Q: What does HSE06 give for Pb₃CdS₄ (space group P-43m)?
A: The onset of the high-absorption region (α ≥ 10/μm) is 2.639 eV, the reflectance at 589 nm is 23.89 %, the refractive index n (λ = 589 nm) is 2.912, the 589 nm extinction coefficient is 0.014, the refractive index n (λ = 193 nm) is 1.419 and the 193 nm extinction coefficient is 2.039.

Task: estimate the r²SCAN result for Cd₃GeS₃Te (space group Amm2).
Answer: onset of the high-absorption region (α ≥ 10/μm) 2.301 eV, reflectance at 589 nm 29.76 %, refractive index n (λ = 589 nm) 3.376, 589 nm extinction coefficient 0.275, refractive index n (λ = 193 nm) 1.887 and 193 nm extinction coefficient 1.737

Q: What does r2SCAN+rVV10 give for In₂Ge₂O₅ (space group P-3m1)?
A: The onset of the high-absorption region (α ≥ 10/μm) is 1.791 eV, the reflectance at 589 nm is 25.89 %, the refractive index n (λ = 589 nm) is 2.929, the 589 nm extinction coefficient is 0.611, the refractive index n (λ = 193 nm) is 1.397 and the 193 nm extinction coefficient is 1.580.

Measurements on unstrained Cu2ZnGeS4 (I-4) find a refractive index of 2.65 (at 886 nm, variable-angle spectroscopic ellipsometry).
Task: estimate the PBEsol result for stannite copper zinc germanium sulfide (space group I-42m) ([001]–[100] shear strain: +3%).
Answer: onset of the high-absorption region (α ≥ 10/μm) 1.511 eV, reflectance at 589 nm 26.76 %, refractive index n (λ = 589 nm) 2.965, 589 nm extinction coefficient 0.687, refractive index n (λ = 193 nm) 2.424 and 193 nm extinction coefficient 1.937

Q: What does DD-r2SCANH give for Bi2TeO6 (space group Cmce) (at 6 GPa)?
A: The onset of the high-absorption region (α ≥ 10/μm) is 4.618 eV, the reflectance at 589 nm is 14.54 %, the refractive index n (λ = 589 nm) is 2.233, the 589 nm extinction coefficient is 0.000, the refractive index n (λ = 193 nm) is 2.966 and the 193 nm extinction coefficient is 0.556.

Q: What does r²SCAN give for ZrSnSi₂O₈ (space group I-4) (-3% isotropic strain within the (001) plane)?
A: The onset of the high-absorption region (α ≥ 10/μm) is 4.862 eV, the reflectance at 589 nm is 11.33 %, the refractive index n (λ = 589 nm) is 2.015, the 589 nm extinction coefficient is 0.000, the refractive index n (λ = 193 nm) is 2.285 and the 193 nm extinction coefficient is 0.486.

Q: What does evGW0@r2SCAN give for ScNbF₈ (space group Amm2)?
A: The onset of the high-absorption region (α ≥ 10/μm) is 9.590 eV, the reflectance at 589 nm is 4.560 %, the refractive index n (λ = 589 nm) is 1.543, the 589 nm extinction coefficient is 0.000, the refractive index n (λ = 193 nm) is 1.642 and the 193 nm extinction coefficient is 0.000.

Experiment gives unstrained MgSiO3 (enstatite (orthorhombic)) a refractive index of 1.65 (at 589 nm, single value).
Q: What does LDA give for akimotoite (magnesium metasilicate) (+3% isotropic strain within the (11-20) plane)?
A: The onset of the high-absorption region (α ≥ 10/μm) is 6.589 eV, the reflectance at 589 nm is 8.487 %, the refractive index n (λ = 589 nm) is 1.822, the 589 nm extinction coefficient is 0.000, the refractive index n (λ = 193 nm) is 2.120 and the 193 nm extinction coefficient is 0.134.

Measurements on unstrained Al4CO4 (orthorhombic) find a refractive index of 2.01 (at 589 nm, greatest principal value).
Q: What does PBEsol give for aluminum tetraoxycarbide (space group Cmc2₁) ([010]–[100] shear strain: +6.75%)?
A: The onset of the high-absorption region (α ≥ 10/μm) is 4.933 eV, the reflectance at 589 nm is 10.01 %, the refractive index n (λ = 589 nm) is 1.926, the 589 nm extinction coefficient is 0.000, the refractive index n (λ = 193 nm) is 2.384 and the 193 nm extinction coefficient is 0.769.

Q: What does LDA give for chalcopyrite CuBSe₂ (space group I-42d)?
A: The onset of the high-absorption region (α ≥ 10/μm) is 2.510 eV, the reflectance at 589 nm is 34.22 %, the refractive index n (λ = 589 nm) is 3.818, the 589 nm extinction coefficient is 0.038, the refractive index n (λ = 193 nm) is 2.688 and the 193 nm extinction coefficient is 1.961.

Task: estimate the r²SCAN result for Sr2ZnWO6 (space group I4/m).
Answer: onset of the high-absorption region (α ≥ 10/μm) 3.720 eV, reflectance at 589 nm 15.31 %, refractive index n (λ = 589 nm) 2.286, 589 nm extinction coefficient 0.000, refractive index n (λ = 193 nm) 1.678 and 193 nm extinction coefficient 0.287

Q: What does r²SCAN give for lithium aluminum selenide (space group Pmm2)?
A: The onset of the high-absorption region (α ≥ 10/μm) is 4.505 eV, the reflectance at 589 nm is 15.80 %, the refractive index n (λ = 589 nm) is 2.319, the 589 nm extinction coefficient is 0.000, the refractive index n (λ = 193 nm) is 2.442 and the 193 nm extinction coefficient is 1.611.